Computed values

r²SCAN gives the point defect Li_Al in cubic TaCo2Al [#225] (on 1 of 8 sublattice sites) a lattice constant a of 5.908 Å, a mean distance from the doped site to its 8 nearest neighbours of 2.574 Å and a change in volume per atom of -0.688 %.

N12 predicts that tetragonal CdMg4O5 [#82] has a volume of 12 Å³/atom.

r²SCAN predicts that a neutral N interstitial in ZrTi5N6 [P4/mmm] (48-atom cell) has a largest shift of a host atom of 0.642 Å.

Experimentally, undoped GaSe (P-6m2) has a band gap of 1.99 eV (band-edge photoluminescence peak). HSE06 gives Pb substituting for Se (site 2 of 2) in GaSe [P-6m2] (1 in 16) (remark: doubtful) a calculated widest gap near the Fermi level of 0.444 eV.

PET-OMat-S (machine-learned potential) predicts that germanium-III(100) (hydrogen-terminated film, 8.9 Å thick) has a surface energy relative to the bulk and H2 molecules of 0.320 J/m².

r²SCAN gives the point defect Cu_Ti^{0} in orthorhombic TiCuAl6 [#65] (supercell size: 32 atoms, reference: pure elements) a formation energy of 1.8 eV.

HSE06 gives Sb substituting for P (site 2 of 5) in BeP2 [C2/c] (3.12% Sb) a lattice constant a of 10.07 Å, a lattice constant b of 10.07 Å, a lattice constant c of 7.945 Å, a mean distance from the doped site to its 4 nearest neighbours of 2.416 Å and a change in volume per atom of 1.723 %.

LDA gives monoclinic K4CuAgSb2 [#12] a calculated band gap of 1.1 eV.

SevenNet-l3i5 (machine-learned potential) predicts that the point defect v_Ag^{0} (13-fold site) in tetragonal MgLa3Ag4 [#123] (supercell size: 32 atoms, reference: pure elements) (remark: doubtful: the cell's symmetry or starting geometry may have kept it from a lower structure) has a formation energy of 0.8 eV.

HISS gives trigonal Sc3Ir2Co(10-10) [#164] (slab thickness = 11.6 Å) a net magnetic moment of 0.2 μB/atom.

LDA gives the point defect Zn_Al (next to 3 As and 1 Sb) in monoclinic In5Al2As4Sb3 [#8] (on 1 of 6 sublattice sites) (remark: doubtful: it includes the strain energy of another functional's geometry) a substitution energy of 0.6 eV.

r²SCAN gives the point defect v_S^{0} (site 4 of 6) in a sheet of TiSnS3Se (36-site supercell) a calculated gap between filled and empty levels of 0.328 eV.

PBEsol+DMFT gives a (10-10) slab of Ti2NiAl3 (about 9 Å thick, orientation given in the ordered crystal's axes, with silicon in place of the outermost aluminum) a calculated band gap of 0.0 eV.

BEEF-vdW gives monoclinic Fe2Pd3Ni(100) [#12] (slab thickness = 7.9 Å) (remark: doubtful: it includes the strain energy of another functional's geometry) a surface energy of 1.7 J/m2.

rev-vdW-DF2 gives Hf2AlN MAX phase a density of states within about 0.4 eV of the Fermi level of 0.328 states/eV per atom.

PBEsol predicts that rhombohedral B5PAs3Sb(11-20) [#160] (slab thickness = 6.8 Å) has an ionization energy of 5.2 eV.

PBEsol gives Fe substituting for Ti in D022 TiAl3 [I4/mmm] (1 in 9) a substitution energy of 1.3 eV.

r²SCAN gives the point defect v_In^{0} (4-fold site) in monoclinic In4SnO8 [#12] (26-site supercell) (remark: doubtful) a largest spin moment on one atom of 0.735 μB.

r²SCAN+rVV10 gives monoclinic Hf2ZrSnSe7S [#8] a mean distance from Se to its 3 nearest neighbours of 2.692 Å and a mean distance from S to its 3 nearest neighbours of 2.553 Å.

HSE12s gives triclinic Rh4Co6NiRu [#2] (remark: doubtful: the cell isn't fully relaxed) a density of states within about 0.4 eV of the Fermi level of 0.311 states/eV per atom, a spin polarisation near the Fermi level of -23.78 % and a largest spin moment on one atom of 2.528 μB.

PBEsol predicts that orthorhombic GaAl7Sb7As [#25] has a formation energy of -0.1 eV/atom.

HSE06 gives a neutral Hg-on-S antisite in HgAl2S4 [I-4] (35-atom cell, from the pure elements) (remark: doubtful: it includes the strain energy of another functional's geometry) a formation energy of 4.0 eV.

HSE06 predicts that In4AsP3S8Se8 [C2] has a calculated band gap of 2.6 eV.

r²SCAN+SOC predicts that the point defect Zn_In (site 2 of 3) in tetragonal Ca2AgIn8 [#123] (on 1 of 32 sublattice sites) has a density of states within about 0.4 eV of the Fermi level of 0.404 states/eV per atom.